- tetragonal UCu2Si2 (uranium copper silicide) (space group No. 139): PBEsol+SOC magnetization M 0.40 Bohr magnetons per atom; vs experimental value: saturation moment per atom 0.31 μB (single crystal, 4.2 K, magnetisation)
- trigonal V3CrAl2C2 (vanadium chromium aluminum carbide) (space group No. 156), (11-20) face, 5.7 Å thick: r2SCAN (remark: doubtful) magnetization M 0.24 Bohr magnetons per atom